Experiment gives bulk W0.5Mo0.5S2 (alloy, P63/mmc) a smallest direct gap of 1.85 eV (photoluminescence). At the HSE06@PBE level, an isolated sheet of orthorhombic ordered W$_{0.5}$Mo$_{0.5}$S$_2$ [Pmma] (1-layer-thick film) shows a calculated minimum vertical band gap of 2.372 eV.
When Te (P3121) is measured, the volume is 34.00 Å³/atom (diffraction). At the LAK level, cubic Te [Pm$\bar{3}$m] shows a volume per atom of 34.0 Å3/atom.
At the r2SCAN+rVV10 level, AlB2-type YB2 [P6/mmm] shows a mean density of states in a window of roughly ±0.4 eV centred on E$_F$ of 0.289 states/eV per atom.
At the GGA-PBEsol level, trigonal ordered In$_{0.5}$Ga$_{0.5}$As [P3m1] shows a length of lattice vector a of 4.141 Å and a lattice parameter c of 20.57 Å.
At the PET-OMat-S (machine-learned potential) level, the rhombohedral Zr$_3$CN(0001) surface [R$\bar{3}$] (d$_{slab}$ = 21.1 Å) shows a specific surface energy of 2.62 J m⁻².
At the r2SCAN+rVV10 level, an isolated sheet of CdCl2-type CoCl$_2$ [R$\bar{3}$m] (4-layer stack) shows a cleaving energy of 0.24 J m⁻².
According to r2SCAN+D3(BJ), a neutral vacancy on the Pt sublattice (V_Pt) (next to 1 S, 3 Se and 2 Te) in monoclinic Pt₃TeSSe₄ [No. 8] (27-atom cell) (remark: doubtful: the cell, or its vacuum, may be too small for this result) has a mean density of states in a window of roughly ±0.4 eV centred on E$_F$ of 0.171 states/eV per atom.
According to GGA-PBE, the Sb$_{Si}$ defect in orthorhombic TiTaSi$_2$ [Immm] (ε$_{biaxial}$ = +1%, strain plane (010) in the ordered-cell basis, doping level 1/16) (remark: doubtful) has a ΔE$_{sub}$ of 0.89 eV.
According to AM05, the LiMgPdSn-type VFeCoAl(110) surface (d$_{slab}$ = 4.0 Å) has a calculated band-gap energy of 0.00 eV.
In the lab, RhGe (Pnma) shows a formation enthalpy of -110 kJ/mol (by direct synthesis calorimetry). At the PET-OMat-S (machine-learned potential) level, orthorhombic RhGe shows a ΔE$_f$ of -0.53 eV per atom.
At the SevenNet-l3i5 (machine-learned potential) level, rhombohedral ordered ScAl$_{0.75}$Ga$_{0.25}$O$_3$ [R3] shows a volume per atom of 10.5 Å3/atom.
According to GGA-PBEsol, the wurtzite MgTe(10$\bar{1}$0) surface [P6$_3$mc] (d$_{slab}$ = 15.8 Å) has an average nearest-neighbor distance ⟨d$_{NN}$⟩ of 2.751 Å, a slab thickness d between the centres of the outermost atoms of 13.68 Å and a shortest interatomic distance d$_{min}$ of 2.667 Å.
At the GGA-PBEsol level, the (100) surface of HfTa4C5 [C2/m] (4.6 Å film) shows an average nearest-neighbor distance ⟨d$_{NN}$⟩ of 2.043 Å, a slab thickness d between the centres of the outermost atoms of 3.501 Å and a shortest interatomic distance d$_{min}$ of 1.990 Å.
According to r²SCAN, the (10-10) surface of Mg2CdO3 [P-3m1] (5.4 Å film) has a specific surface energy of 2.46 J m⁻².
At the r2SCANh level, orthorhombic SiTeS [I2$_1$2$_1$2$_1$] shows a calculated band-gap energy of 1.99 eV.
According to r2SCAN+rVV10, the As$_{Sb}$ defect (next to 6 Cr) in trigonal Cr$_3$NiSb$_4$ [P$\bar{3}$m1] (doped with 6.25% arsenic) has a mean density of states in a window of roughly ±0.4 eV centred on E$_F$ of 0.460 states/eV per atom, a spin polarisation near the Fermi level of 15.55 %, a net spin magnetization integrated over the cell of 39.98 Bohr magnetons and a maximum site-projected spin moment of 3.380 Bohr magnetons.
According to HSE06@PBE, a sheet of W2MoS6 [Cm] (3 layers) has a calculated band-gap energy of 1.66 eV.
According to GGA-PBE, an isolated sheet of ordered GaTe$_{0.375}$Se$_{0.125}$S$_{0.5}$ has a reciprocal of the direction-averaged inverse hole effective mass of 0.197 m0.
According to r2SCANh, trigonal ordered In$_{0.5}$Al$_{0.5}$As$_{0.5}$Sb$_{0.5}$ [P3m1] has a calculated widest band gap in the vicinity of the Fermi level of 0.211 eV and a calculated HOMO-LUMO gap of 0.211 eV.
At the GGA-PBEsol level, the trigonal HfZrTiN$_3$(11$\bar{2}$0) surface [P3m1] (d$_{slab}$ = 7.8 Å) shows a mean density of states in a window of roughly ±0.2 eV centred on E$_F$ of 0.533 states/eV per atom.
According to HSE06+D3(BJ), the orthorhombic ordered AlP$_{0.2}$As$_{0.8}$(100) surface [Imm2] (d$_{slab}$ = 4.0 Å) has a calculated band-gap energy of 2.70 eV.
At the GGA-PBE level, K2Na2Pb2PN3 [Fmm2] shows an alloy formation enthalpy from the P$\bar{4}$m2 parent compounds KNaPbN$_2$ and KNaPbP$_2$ of 24.56 meV/atom.
At the optB88-vdW level, a neutral Zn vacancy in ZnCdTe2 [I-42d] (32-atom cell, from the pure elements) (remark: doubtful: it includes the strain energy of another functional's geometry) shows an energy of formation of 1.77 eV.
According to AM05, orthorhombic Ni$_2$InSb [Pmn2$_1$] (remark: doubtful: it includes the strain energy of another functional's geometry) has a ΔE$_f$ of -0.18 eV per atom.
When undoped BaTiO3 (P4mm) is measured, the band gap is 3.05 eV (ceramic, 298 K). According to GGA-PBE, the P$_{O}$ defect (next to 2 Ti) in orthorhombic BaTiO$_3$ [Amm2] (on 1 of 18 sublattice sites) has a calculated widest band gap in the vicinity of the Fermi level of 0.796 eV and a calculated HOMO-LUMO gap of 0.796 eV.
According to LDA, Se substituting for Cl in CsO3Cl [P21/m] (25% Se) has a net spin magnetization integrated over the cell of 1 Bohr magnetons and a maximum site-projected spin moment of 0.144 Bohr magnetons.
At the MACE-MPA-0 (machine-learned potential) level, an isolated sheet of rhombohedral GeSb$_2$Te$_4$ [R3m] (1-layer-thick film) (remark: doubtful: it includes the strain energy of another functional's geometry) shows a ΔE$_f$ of -0.13 eV per atom.
According to PBE+D3(BJ), Ga2Al6SiN7 [Pm] (far pair) (remark: doubtful: the moment doesn't fit the electron count, so bands are partly filled on this k-mesh) has a net spin magnetization integrated over the cell of 0.735 Bohr magnetons and a maximum site-projected spin moment of 0.133 Bohr magnetons.
According to optB86b-vdW, an isolated sheet of monoclinic Pt$_3$SSe$_5$ [Cm] (1-layer-thick film) (remark: doubtful) has a CBM depth below vacuum of 4.64 eV.
According to LDA, a (010) slab of HfVO$_4$ (approximately 13 Å in thickness, {110}-oriented in the parent tetragonal frame, selenium in place of the outermost oxygen) has an electron work function of 5.35 eV.
According to GGA-PBEsol, the trigonal Pb$_3$S$_2$Se(10$\bar{1}$0) surface [P$\bar{3}$m1] (d$_{slab}$ = 3.7 Å) has a specific surface energy of 0.52 J m⁻².
At the GGA-PBE level, the (100) surface of HfTiO4 [P21] (14.6 Å film) shows a calculated minimum vertical band gap of 2.307 eV.